Crystal	Symmetry	System	Functional	Remark	Result	experimental value
hafnium diselenide	-	Cl dopant on a Se site in a sheet, substitution level 1/32	HSE06	doubtful: the k-mesh, or the interpolation on it, may be too coarse	calculated maximum gap around the Fermi energy 1.369 eV	-
strontium orthostannate	P42/ncm	S dopant on an O site (site 1 of 3), substitution level 1/16	SOGGA11	-	calculated maximum gap around the Fermi energy 2.758 eV; calculated HOMO-LUMO energy gap ΔEHL 2.758 eV	undoped Sr2SnO4 (Cmce): optical gap 4.6 eV (roughly, at an unstated temperature, by optical absorption)